Calculated properties

We ran r2SCAN meta-GGA on AlIn2AsSb2 (#44) (under biaxial strain of -1.5% in the (001) plane) and found that its calculated smallest direct gap is 0.191 eV.

We ran DFT-LDA on GaB5N6 (#189) and found that its calculated smallest direct gap is 3.731 eV.

When AlGaN2 (#156) is calculated with PBE0@PBE, the calculated smallest direct gap is 4.732 eV.

We ran HSE06@PBE on Al2InAsP2 (#8) and found that its calculated smallest direct gap is 2.409 eV.

We ran PBEsol0 on AlIn2As2Sb (#44) and found that its calculated smallest direct gap is 1.104 eV.

We ran HSE06 hybrid DFT on Al2InScN4 (#82) (under uniaxial strain of -2.4% in the [001] direction) and found that its calculated smallest direct gap is 4.060 eV.

We ran HSE06@PBE on ZnMgO2 (#187) (under biaxial strain of -1.5% in the (10-10) plane) and found that its calculated smallest direct gap is 3.854 eV. Measurements on ZnMgO2 (alloy, P63mc) find a band gap of 4.5 eV (film).

We ran DFT (PBEsol) on CaF2 (Pmc21) and found that its calculated smallest direct gap is 6.728 eV. Measurements on CaF2 (Fm-3m) find a smallest direct gap of 12.1 eV (far-UV reflectance).

We ran AM05 on AlYScN3 (#156) and found that its calculated smallest direct gap is 1.449 eV.

We ran r²SCAN+D3(BJ) on rutile GeO2 (P42/mnm) (started as rutile) and found that its calculated smallest direct gap is 1.968 eV. In experiments on it, the band gap is 4.68 eV (rutile, 10 K, optical absorption).

We ran DFT (PBEsol) on ScGa2AlO6 (R3) (-2% biaxial strain in the (0001) plane) and found that its calculated smallest direct gap is 4.526 eV.

When TiZrZn2O6 (#146) is calculated with optB86b-vdW+U, the calculated smallest direct gap is 3.553 eV.

When Sn7Si9 (#160) is calculated with DFT-LDA (remark: doubtful: the k-points may have missed a band edge, or a crossing of bands), the calculated smallest direct gap is 0.430 eV.

We ran HSE06@PBE on SnGeSe2 (#26) (under uniaxial strain of -1.5% in the [100] direction) and found that its calculated smallest direct gap is 1.530 eV.

We ran r2SCAN meta-GGA on ZrSi3O8 (#115) and found that its calculated smallest direct gap is 5.249 eV.

When HfS2 (#205) is calculated with HSE06@PBE, the calculated smallest direct gap is 1.652 eV.

We ran HSE03 on berlinite-type GaPO4 and found that its calculated smallest direct gap is 6.183 eV. When GaPO4 (P3121) is measured, the band gap is 7.1 eV.

When GeC3O8 (#5) is calculated with HSE06 hybrid DFT, the calculated smallest direct gap is 6.362 eV.

We ran PBE+D3(BJ) on Mo4WS10 (#8) (ε_biax = +3% in the (100) plane, all other strains zero) and found that its calculated smallest direct gap is 1.132 eV. Experimentally, Mo0.8W0.2S2 (alloy, P63/mmc) has an optical gap of 1.82 eV (monolayer, PL emission energy, photoluminescence).

We ran GW (G0W0 from PBE) on BeO (#216) (under biaxial strain of +0.8% in the (111) plane) and found that its calculated smallest direct gap is 9.893 eV. In the lab, unstrained BeO (wurtzite, P63mc) shows a band gap of 10.5 eV (approximate value).

When SrAl2TiO6 (Imm2) is calculated with HSEsol, the calculated smallest direct gap is 3.664 eV.

When Ba2CsAsCl2 (#187) (under uniaxial strain of +1.5% in the [11-20] direction) is calculated with HSE06@PBE, the calculated smallest direct gap is 1.635 eV.

When SiGe (#51) (under biaxial strain of -1% in the (001) plane) is calculated with HSE06@PBE, the calculated smallest direct gap is 1.197 eV.

We ran PBE0+D3(BJ)-ATM on LiNa3I4 (#166) and found that its calculated smallest direct gap is 5.364 eV.

When a 2D sheet of Bi2Te3 is calculated with HSE06 hybrid DFT, the calculated smallest direct gap is 1.828 eV.

When TiLi2O3 (#15) is calculated with DFT (PBEsol), the calculated smallest direct gap is 2.489 eV.

When Sn2SSe3 (#164) (P-3m1 atomic arrangement with 12% mixed pairs) is calculated with HSE06@PBE, the calculated smallest direct gap is 1.639 eV.

We ran revPBE+D3(BJ) on Na2CO3 (#12) and found that its calculated smallest direct gap is 4.455 eV.

We ran DFT (PBE) on kesterite Cu2ZnSiS4 (I-4) and found that its calculated smallest direct gap is 1.596 eV. When Cu2ZnSiS4 (wurtz-stannite, Pmn21) is measured, the smallest direct gap is 3.48 eV (single crystal, E parallel to c, extrapolated to 0 K, piezoreflectance).

We ran TPSS on Hf3ZrO8 (Cmmm) (at 15 GPa) and found that its calculated smallest direct gap is 3.746 eV.

When MoWTe4 (#187) is calculated with HSE06@PBE, the calculated smallest direct gap is 1.378 eV.

We ran MS2 on a 2D sheet of PbS and found that its calculated smallest direct gap is 1.801 eV.